Simulation summary

Calculations on ScGa3Al3N7 (Cm) (-1.5% uniaxial strain along [010]) with PBEsol yield a computed E_g (direct) of 2.802 eV.

With HSE06, we obtain for PbSnMo6 (P4/mmm) a K_0 of 228 GPa.

With N12, we obtain for PdCo4Sc5 (P4/mmm) (-3% (001) biaxial strain) a computed E_g of 0.0 eV.

Calculations on Al2CaP2 (R-3m) with r2SCAN yield a harmonic mean of the directional hole effective masses of 0.242 mₑ.

With r2SCAN, we obtain for SrZn5Te6 (C2/m) a mass density of 5.948 g/cm^3, a mean NN distance of 2.737 angstrom, a length of lattice vector a of 7.321 angstrom, a b of 12.88 angstrom, a lattice constant c of 7.325 angstrom and a lattice parameter β (conventional cell) of 107.4 °.

Calculations on Mo4Ru5Al (P4/mmm) with PET-MAD-S 1.6 (machine-learned potential) yield a cell volume per atom of 14 Å^3/atom.

Calculations on Ti6RuBi (Pm-3) (at 6 GPa) with r2SCAN yield a cell volume per atom of 16 Å^3/atom.

With HSE06+BSE, we obtain for fluorite-type tin dioxide (Fm-3m) a 589 nm refractive index with excitonic contributions included of 2.366. In the lab, SnO2 (tetragonal, P42/mnm) shows a refractive index of 1.997 (293 K).

Calculations on CdLi4N2 (C2/m) (-2.4% (0001) biaxial strain) with PBE0-1/3 yield a computed E_g (direct) of 3.578 eV and a median optical transition energy of 6.318 eV.

Calculations on La3Te4 (R-3m) (fixed La3Se4 cell) with r²SCAN+rVV10 yield a K_0 of 80 GPa. As measured, unstrained La3Te4 (I-43d) has a bulk modulus of 50 GPa (experimental value quoted in Table 1).

Calculations on HfSi5N8 (I-4) (+2% (001) biaxial strain) with PET-OMat-S (machine-learned potential) yield a cell volume per atom of 11 Å^3/atom.

With vdW-DF-C09, we obtain for HfZrC2 (P4/mmm) a cell volume per atom of 13 Å^3/atom.